Simulation summary

We ran r2SCAN with HSE06 band edges on a tellurium antisite on the germanium site (Te(Ge)) in BaGeTeO6 [P312, no. 149] (at the defect's most favorable μ limit) (remark: further charges may be stable) and found that its formation energy ΔEf with the Fermi level at the center of the bandgap is 0.42 eV.
We ran r2SCAN with spin–orbit coupling on CrP4 (chromium tetraphosphide) [C2/c, no. 15] and found that its Cr orbital moment for magnetization along the b axis is -0.005 μB and its orbital moment of Cr with magnetisation in the [1 0 −0.39] direction is -0.006 μB.
We ran r2SCAN on an ErBi/AlGaN2 (0001) stack and found that its specific interface energy γi is 0.55 J/m².
We ran r2SCAN with spin–orbit coupling on La2Co3RuAs4 [P-4m2, no. 115] and found that its magnetic anisotropy constant K is -0.19 MJ/m³ and its MAE is -0.21 meV per magnetic atom.
We ran HSE06 on a cobalt substitutional on tin (Co(Sn)) in wurtzite-stannite copper cadmium tin sulfide and found that its E(1-/2-) - E_VBM is 0.46 eV and its E_CBM - E(1-/2-) is 0.67 eV.
We ran r2SCAN on Hf2Fe3Pt [P63/mmc, no. 194] and found that its Pt-site Vzz is 3.81 ×10²¹ V/m² and its Pt-site field-gradient asymmetry parameter is 0.00.
When YPtSi3 [I4mm, no. 107] is calculated with r2SCAN, the Pt-site Vzz is -4.76 ×10²¹ V/m² and the Pt-site field-gradient asymmetry parameter is 0.00.
When C6H4Cl2N2NiS (Pmma) is measured, the Curie-Weiss temperature is 22 K (give or take 2, fitted above 150 K, from the magnetic susceptibility, on a powder). When C6H4Cl2N2NiS [Pmma, no. 51] is calculated with r2SCAN+rVV10, the AFM ordering temperature (TN) is 15 K, the TMF is 55 K and the paramagnetic Curie–Weiss temperature is 28 K.
We ran r2SCAN on Ti2CuSb3 [P-4m2, no. 115] and found that its paramagnetic Curie–Weiss temperature is 27 K.
We ran r2SCAN shifted to the HSE06 gap on RbPtIrO6 [P312, no. 149] and found that its direct absorption coefficient at 589 nm is 64 per μm.
We ran r2SCAN shifted to the HSE06 gap on Sr5NbN4F2 [Amm2, no. 38] and found that its calculated onset–gap separation (E_onset − E_gap) is 0.37 eV, its threshold energy for direct absorption of 10 per micrometer is 1.51 eV, its direct absorption coefficient at 589 nm is 6.7 per μm and its theoretical maximum power conversion efficiency of a 0.5 μm thick solar cell from direct absorption is 21.5 %.
When Fe2CoNiN [P4/mmm, no. 123] is calculated with r2SCAN with spin–orbit coupling, the orbital moment per Fe atom (M ∥ c) is 0.044 μB, the orbital moment per Ni atom (M ∥ c) is 0.013 μB and the m_orb(Fe) for M ∥ a is 0.048 μB.
We ran r2SCAN+rVV10 on Ca4PS2 [Cmcm, no. 63] and found that its P 3p-band center vs. VBM (occupied states) is -2.23 eV and its S 3p-band center vs. VBM (occupied states) is -4.19 eV.
We ran r2SCAN on Mg3Ir3Cu2B [P-62m, no. 189] and found that its B-site Vzz is -0.10 ×10²¹ V/m², its B quadrupolar coupling constant CQ (absolute value) is 0.100 MHz and its highest NQR transition frequency for B is 0.050 MHz.
We ran r2SCAN with spin–orbit coupling on CrCo2Ni9 [P4/mmm, no. 123] and found that its orbital moment per Cr atom (M ∥ c) is -0.004 μB and its m_orb(Cr) for M ∥ a is -0.003 μB.
We ran r2SCAN on CaIrIn3 [Pnma] and found that its Ir-site Vzz is -4.93 ×10²¹ V/m² and its Ir-site field-gradient asymmetry parameter is 0.67.